First-principles data

* ordered Sn₀.₂₅Ge₀.₅Si₀.₂₅Te₂ (P4̄, #81): DFT-PBEsol (remark: doubtful: it relaxed to a cell whose proportions differ from the given one's by over 8%) volume 33.4 Å³ per atom
* HgCa₂NSb (P4/mmm, #123): DFT-r2SCAN calculated band gap 0.00 eV
* TaKO₃ (Pm3̄m, #221), applied [110]–[001] shear of +1.2%: r²SCAN0 calculated smallest direct gap 5.202 eV; vs experiment: unstrained TaKO3 (Pm-3m): smallest direct gap = 4.15 eV (295 K, spectroscopic ellipsometry)
* PdK₂O₂ (Cmc2₁, #36): DFT-HSE06 calculated band gap 3.34 eV
* AgAuCl₆ (R3̄, #148): DFT-r2SCAN (remark: without LO-TO splitting) highest zone-center phonon 308 cm⁻¹
* NaBiS2 (R3m): MS2 calculated band gap 1.44 eV; vs experiment: NaBiS2 (alloy, Fm-3m): band gap = 1.4 eV (nanostructure, optical absorption)
* hexagonal delafossite CuYO₂, pressurized to 2.5 GPa: DFT-r2SCAN lattice constant a 3.502 Å, lattice constant c 11.33 Å, density 5.089 g/cm³, mean distance to the nearest neighbour 1.923 Å, shortest distance from O to its first shell of neighbours 1.808 Å, longest distance from O to its first shell of neighbours 1.808 Å; vs experiment: CuYO2 (P63/mmc) at ambient pressure: a = 3.522, c = 11.42 Å (powder)
* Pt₂RhSc (P4/mmm, #123), -2% uniaxial strain parallel to [100]: PET-OMat-S (machine-learned potential) lowest optical phonon at the zone centre (negative if imaginary) 115.2 cm⁻¹
* RbCa2Cl5 (Immm), at 1.5 GPa: r²SCAN+D3(BJ) static dielectric constant 6.7
* NiTa₅ (C2/m, #12): DFT-r2SCAN density of states within about 0.2 eV of the Fermi level 0.832 states/eV per atom
* TaPt (Cmcm), +1.5% biaxial strain in the (010) plane: DFT-PBEsol (remark: without LO-TO splitting) highest zone-center phonon 184 cm⁻¹
* TlBa₂SbO₆ (I4/m, #87): HSE12s+SOC (remark: without LO-TO splitting) highest zone-center phonon 762 cm⁻¹
* Li2AlGaSe4 (I-4): DFT-r2SCAN formation energy -1.16 eV per atom
* Al₃P₂As (I4̄m2, #119), +1.5% biaxial strain in (001), no Poisson relaxation: GFN1-xTB (tight binding) energy relative to the unstrained cell 4.468 meV/atom, mean in-plane stress, positive in tension 2.133 GPa
* Mg3CdGe8 (R-3m): DFT-r2SCAN density of states within about 0.4 eV of the Fermi level 0.205 states/eV per atom
* Al₂NP (Pmn2₁, #31), (001) plane strained biaxially by +1.5%: DFT-r2SCAN volume 14.9 Å³ per atom
* Ag₄MgP₂ (P4₂/mnm, #136): DFT-r2SCAN (remark: without LO-TO splitting) highest zone-center phonon 391 cm⁻¹
* RhCo3Al4 (P4/mmm): DFT (LDA) formation energy -0.76 eV per atom
* ordered Hg₀.₅Cd₀.₅Se (P3m1, #156): DFT-r2SCAN volume 29.2 Å³ per atom
* TaVP₂ (P3̄m1, #164): DFT-PBEsol lowest optical phonon at the zone centre (negative if imaginary) 202.8 cm⁻¹, resistivity from phonons at 300 K (in the basal plane) 28.96 μΩ cm, resistivity from phonons at 300 K (along c) 28.66 μΩ cm, electron-phonon coupling constant λ 0.285, electrons' mean free path at 300 K 6.258 nm
* BeCd3S4 (P-43m), -0.5% biaxial strain in the (001) plane: M08-HX calculated smallest direct gap 4.876 eV
* InIr₂Zr (P4/mmm, #123): MACE-MPA-0 (machine-learned potential) lowest optical phonon at the zone centre (negative if imaginary) 75.64 cm⁻¹
* NaN₃ (I4/mcm, #140): optPBE-vdW lowest optical phonon at the zone centre (negative if imaginary) 122.5 cm⁻¹
* Ti3V3C2N4 (P3m1): optPBE-vdW density of states within about 0.4 eV of the Fermi level 0.516 states/eV per atom